ilmenite-type MgSnO₃ in R3̄, rhombohedral by HSE06 → volume 11.2 Å3/atom
ScCuSi in Pnma, orthorhombic, wavelength: 633, thickness: 10 by PBE → minimum principal-axis plasma energy ħω_p,min 1.54 eV, optical reflectance for 633 nm light 54 %, LSPR quality factor −ε′/ε″ (λ = 633 nm) 0.00, CIE L* 76, colour coordinate a* 3, b* color value (+ yellow, − blue) 4
NaBi₂InO₆ in R3, rhombohedral by r2SCAN → compression modulus 102 GPa
Zn₂B₂O₅ in P1̄, triclinic by r2SCAN → volume 9.6 Å3/atom
NaCaBi in P6₃/mmc, hexagonal, temperature: 300, doping: 20 by a constant relaxation time in PBE with spin-orbit coupling → constant-relaxation-time thermoelectric power for 10²⁰ electrons/cm³ at 300 K -149 uV/K, S (p-type, 10²⁰ cm⁻³, 300 K, constant τ) 68 uV/K
LiBeSb in P6₃mc, hexagonal by r²SCAN+rVV10 → effective hole mass mh* along the direction of smallest mass 0.11 m_e, mh* along the heaviest direction 0.56 m_e, hole DOS mass 0.34 m_e, splitting between the top two valence bands at the VBM 0.13 eV, minimum splitting between the top two valence bands near the VBM 0.06 eV, magnitude of the exchange splitting of the valence band edge 0.00 eV
LuInAl₂ in P4/mmm, tetragonal by r2SCAN → ΔEf -0.38 eV per atom
Ca₂HgZn₂ in I4/mmm, tetragonal by r2SCAN → volume 25.0 Å3/atom
Cs₂BrClF₂ in Cmmm, orthorhombic by r²SCAN, of the electrons alone, at long wavelengths → refractive index n 1.641, optical birefringence 0.403
Mg₃Ga₂Al₄ in P6̄2m, hexagonal by isotropic Eliashberg theory in PBEsol → isotropic Migdal–Eliashberg critical temperature 0.2 K
RbGaBr₄ in Pnma, orthorhombic by r²SCAN+rVV10 → highest Γ-point phonon frequency without LO–TO splitting 294 cm-1
NiAs-type CrTe in P6₃/mmc, hexagonal by r²SCAN+rVV10 → mass per unit volume 6.38 g/cm3, energy above the convex hull of competing phases 34 meV per atom, atomisation energy per atom 3.49 eV per atom, Fermi-level density of states 0.37 per eV per atom
ThRh₃B in Pm3̄m, cubic by r2SCAN → electrical resistivity of a square nanowire 8 nm wide at 300 K (r2SCAN) 97.1 μΩ cm
ZrTiSb in I4/mmm, tetragonal by r²SCAN+rVV10 → volume 20.4 Å3/atom
cubic K₂LiAlF₆ in Fm3̄m, cubic by r²SCAN+rVV10 → volume 11.7 Å3/atom [experiment: volume 12.06 Å³/atom (diffraction)]
As₄Te₅I₂ in R3̄m, rhombohedral by r²SCAN+D4 → electron effective mass 0.41 m_e